Compound  Symmetry  System  measured  Method  Remark  Result
ordered Hf0.5Zr0.5Cl4  #3  under biaxial strain of +0.75% in the (001) plane  -  PBE+D3(BJ)  -  strain energy per atom 0.107 meV atom⁻¹; average in-plane normal stress (+ tensile, − compressive) 0.243 GPa
TiFeO4  #21  -1.5% axial strain in the [110] direction  -  GGA-PBEsol  -  density of states within about 0.4 eV of the Fermi energy 0.403 states/eV per atom; largest on-site spin moment 2.055 μB; strain energy per atom 1.203 meV atom⁻¹; tension-positive uniaxial stress -2.175 GPa
Na2GeS3  #36  -  -  r²SCAN  -  atomic volume 24.8 Å³ per atom
ScLaBiFeO6  #146  under biaxial strain of +2.4% in the (0001) plane  -  GGA-PBE  -  magnetic moment per atom 0.50 μ_B/atom
CoCu  #12  under uniaxial strain of +1.6% in the [100] direction, other dimensions fixed  -  GGA-PBE  doubtful: the average over energy may be far from the value at the Fermi level itself, and can even change the other way  density of states within about 0.2 eV of the Fermi energy 1.019 states/eV per atom; average band velocity magnitude at EF 2.547 10⁵ m/s; electron spin polarization in an energy window around EF -67.04 %
In2AlAsSb2  #156  (0001)-plane biaxial strain: +3%, cell clamped out of plane  -  r²SCAN  -  average nearest-neighbour interatomic distance 2.710 Å; minimum first-shell distance around Al 2.696 Å; longest center-to-vertex distance in the Al coordination polyhedron 2.769 Å
Hf4Ni7Ge6  Im-3m  -  -  PET-OMat-S (machine-learned potential)  -  E_form -0.58 eV per atom
RuIrCuPt  P4mm  -  -  RPBE  -  atomic volume 14.3 Å³ per atom
RhAuPb4  #97  -  -  PET-OMat-S (machine-learned potential)  -  bulk modulus B0 61 GPa
orthorhombic tridymite (SiO2)  #20  -1.5% axial strain in the [010] direction  unstrained SiO2 (C2221): volume = 15.08 Å³/atom (diffraction)  SevenNet-0+D3(BJ) (machine-learned potential)  -  atomic volume 14.5 Å³ per atom
In2GaN2As  #44  -  -  GGA-PBEsol  -  crystal density 6.358 g/cc; average nearest-neighbour interatomic distance 2.163 Å; unit-cell parameter a 3.515 Å; unit cell dimension b 3.744 Å; cell length c 15.97 Å; ⟨dNN⟩ (N site, 4-fold coordination) 2.147 Å
LaMn2Si2  #139  under biaxial strain of +1.5% in the (001) plane  unstrained LaMn2Si2 (I4/mmm): ordered moment = 2.74 μB (for Mn, 4.2 K, neutron powder diffraction)  GGA-PBEsol  -  density of states within about 0.2 eV of the Fermi energy 0.603 states/eV per atom; electron spin polarization in an energy window around EF -12.49 %; largest on-site spin moment 1.768 μB; strain energy per atom 4.282 meV atom⁻¹; average in-plane normal stress (+ tensile, − compressive) 2.875 GPa
In6PAs5  #156  -  -  DFT-LDA  without LO-TO splitting  highest-frequency Γ mode without LO–TO splitting 317 cm^-1
InGa3Se3S  P3m1  -2.4% biaxial strain in the (0001) plane, other dimensions held  -  SevenNet-l3i5+D3(BJ) (machine-learned potential)  -  strain energy per atom 10.28 meV atom⁻¹; average in-plane normal stress (+ tensile, − compressive) -2.872 GPa
Dy2Ti3Ni9As7  #174  -  -  GGA-PBE  -  E_form -0.78 eV per atom
Co3Ni2Si10  Immm  -  -  PET-OMat-S (machine-learned potential)  -  bulk modulus B0 153 GPa
SnSSe  -  nanosheet, -0.8% in-plane biaxial strain  -  PET-MAD-S 1.6 (machine-learned potential)  -  lowest optical phonon frequency at Γ (imaginary shown as negative) 134.6 cm^-1
BaSrHfPbO6  P42/mmc  -  -  GGA-PBEsol  -  shear modulus (VRH average) 81.25 GPa; Hill-averaged Young's modulus 205.7 GPa; single-crystal elastic constant C11 251.9 GPa; single-crystal elastic constant C12 112.7 GPa; single-crystal elastic constant C13 74.66 GPa
MnBi2S4  -  nanosheet  -  HSE  -  conduction band minimum below the vacuum level 4.38 eV
Mg3Cu5  #21  -2% axial strain in the [001] direction  -  EAM (force field)  -  strain energy per atom 1.137 meV atom⁻¹; tension-positive uniaxial stress -1.241 GPa
Ba2PbTiO6  #225  at p = 5 GPa  -  GGA-PBE  -  atomic volume 14.0 Å³ per atom
In3AlP2As2  Cm  +3% biaxial strain in the (100) plane  -  HSE06@PBE  -  computed smallest valence-to-conduction band gap at the same k-point 0.931 eV
NbVO4  #109  -3% axial strain in the [001] direction  -  GGA-PBEsol  -  magnetic moment per atom 0.32 μ_B/atom
CuHfTiBi3  #25  -  -  GGA-PBE  -  computed electronic band gap 0.00 eV
V3AlC2  #194  -  -  r²SCAN  -  atomic volume 10.9 Å³ per atom
CdHgSnSe4  #82  -  -  GGA-PBE  -  E_form -0.39 eV per atom
MnNiCl2I2  #8  +0.8% axial strain in the [001] direction  -  rev-vdW-DF2  -  longest center-to-vertex distance in the Mn coordination polyhedron 2.529 Å; strain averaged over the two transverse directions -0.223 %
La2FeVS6  #225  -  -  RPBE  -  computed electronic band gap 0.00 eV
bcc Ta  -  -  -  revPBE  -  density of states within about 0.2 eV of the Fermi energy 1.296 states/eV per atom; average band velocity magnitude at EF 6.125 10⁵ m/s
ordered In0.5Al0.5N  #156  -  -  GGA-PBE  -  CBM effective mass 0.12 mₑ
ordered Hf0.25Ti0.75N  #65  under biaxial strain of -1% in the (001) plane  -  GFN1-xTB (tight binding)  -  atomic volume 9.2 Å³ per atom
ZrMoN2  #166  -  -  PET-OMAD-S (machine-learned potential)  without LO-TO splitting  highest-frequency Γ mode without LO–TO splitting 558 cm^-1